Calculated properties

| Compound | Symmetry | Case | Theory | Remark | Result | experiment |
|---|---|---|---|---|---|---|
| WAl5 | R32 | +2.4% uniaxial strain along [1-100] | EAM (force field) | doubtful: it relaxed to a cell whose proportions differ from the given one's by over 8%; without LO-TO splitting | ω$_{max}$(Γ) 272 1/cm | - |
| WRu$_{3}$C$_{4}$ | R3m | - | SevenNet-l3i5 (machine-learned potential) | - | formation energy 0.50 eV per atom | - |
| AgSeO4 | P-1 | - | MACE-MPA-0 (machine-learned potential) | - | volume per atom 16.9 Å³ per atom | - |
| SiSe$_{2}$ | I$\bar{4}$2d | under 6 GPa | DFT-r2SCAN | - | change in cell volume -15.86 % | - |
| ZrSn$_{2}$S$_{5}$Se | Cm | - | DFT-HSE06 | - | electron effective mass m* 0.79 m_0 | - |
| La$_{2}$Zr$_{2}$O$_{7}$ | C2/m | - | r2SCAN+D3(BJ)-ATM | - | volume per atom 18.1 Å³ per atom | La2Zr2O7 (Fd-3m): volume 14.35 Å³/atom (diffraction) |
| MnPd$_{2}$Pb | Fm$\bar{3}$m | - | DFT-PBEsol | - | total magnetic moment per atom 1.04 μB/atom | - |
| La$_{2}$PtSi$_{3}$ | Pmm2 | - | DFT-r2SCAN | - | highest Gamma-point phonon wavenumber of the calculated cell 400.2 1/cm | - |
| VNi | P2$_{1}$/m | +1.6% uniaxial deformation along [010] | DFT (LDA) | - | density of electronic states g(E) within roughly 0.2 eV on either side of the Fermi level 1.204 states/eV per atom; mean carrier speed at the Fermi energy 2.572 10⁵ m/s; strain energy 2.755 meV per atom; σ (uniaxial, tension positive) 4.978 GPa | - |
| ordered In$_{1.5}$Ga$_{0.5}$BP$_{3}$ | P3m1 | - | r2SCAN-L | - | formation energy -0.05 eV per atom | - |
| YAgS$_{2}$ | C2/m | - | revTPSS | doubtful: it includes the strain energy of another functional's geometry | formation energy -1.34 eV per atom | - |
| YCd2AsO6 | R3 | - | DFT-HSE06 | - | lowest ω$_{opt}$(Γ) (< 0 if imaginary) 83.32 1/cm | - |
| Pt2CuIn | I4/mmm | - | DFT-PBEsol | - | lowest ω$_{opt}$(Γ) (< 0 if imaginary) 98.43 1/cm; phonon resistivity ρ$_{ph}$ perpendicular to c at T = 300 K 4.439 uOhm cm; ρ$_{ph}$(300 K) along c 2.612 uOhm cm; λ 0.146; electron mean free path at 300 K 30.16 nm | - |
| KPd$_{2}$P$_{2}$ | I4/mmm | - | BEEF-vdW | - | lowest ω$_{opt}$(Γ) (< 0 if imaginary) 76.65 1/cm | - |
| Nb$_{2}$Se$_{5}$ | C2/m | - | PBEsol+DMFT | - | max. long-lived d moment (PM state) 0.083 Bohr magnetons; max. d-shell μ$_{inst}$ 1.687 Bohr magnetons; quasiparticle mass enhancement 1/Z 1.048 | - |
| BaLaAu2Zn2 | P-3m1 | - | DFT-r2SCAN | - | ρλ along the c-axis 37.71 10⁻¹⁶ Ω m² | - |